Simulation summary

| Formula | Space group | Case | Theory | Remark | Result | measured |
|---|---|---|---|---|---|---|
| NbTaN2 | P-6m2 | - | SCAN | - | average DOS within approximately ±0.2 eV of the Fermi level 0.166 states/eV per atom; mean Fermi speed 4.784 10⁵ m/s | - |
| tetragonal MnFe3N | P4/mmm | +6.75% shear strain between [001] and [110] | PW91 | - | average DOS within approximately ±0.2 eV of the Fermi level 0.940 states/eV per atom; degree of spin polarisation around E_F -36.07 %; maximum spin magnetic moment on a single atom 2.958 μB | - |
| Nb2Ru3Co3 | P-4m2 | - | LDA | - | average DOS within approximately ±0.2 eV of the Fermi level 1.074 states/eV per atom | - |
| trigonal TaMoS2Se2 | P3m1 | -1.5% biaxial strain in the (0001) plane | PBE+D3(BJ) | - | out-of-plane strain ε_⊥ for the (0001) orientation 0.522 % | - |
| Ge3N4 | Fd-3m | on the lattice of Si3N4 | PBE | without LO-TO splitting | highest optical phonon frequency at Γ 1068 cm^-1 | - |
| tetragonal Cd2SO | P4/mmm | - | PBE | - | average volume per atom 17.4 Å3/atom | - |
| tetragonal BaTiO3 | P4mm | - | HSEsol | - | calculated energy band gap 3.25 eV | band gap 3.3 eV (perovskite, approximate) |
| HfZrSnGeO8 | Pm | -1.5% uniaxial strain along [001], other dimensions held | GW (G0W0 from PBEsol) | - | calculated minimum vertical band gap 3.983 eV | - |
| TaSiC2 | P63mc | - | PET-MAD-S 1.6 (machine-learned potential) | - | G_H 109.8 GPa; VRH Young's modulus 280.1 GPa; C11 367.9 GPa; C12 91.89 GPa; C13 131.0 GPa; C33 438.4 GPa | - |
| monoclinic ordered AlP0.5As0.25Sb0.25 | Cm | - | PBE | - | hole conductivity effective mass (directional harmonic mean) 0.256 mₑ | - |
| monoclinic ordered Al0.25Ga0.75N | Cm | +3% shear strain between [001] and [010] | LDA | - | calculated minimum vertical band gap 2.520 eV | Al0.25Ga0.75N (alloy, P63mc): band gap 3.95 eV (film, 106 nm, 300 K, spectroscopic ellipsometry) |
| Y2ScInN4 | I-4m2 | +4.5% biaxial strain in the (001) plane | PBE | - | lowest ω_opt(Γ) (< 0 if imaginary) -168.0 cm^-1 | - |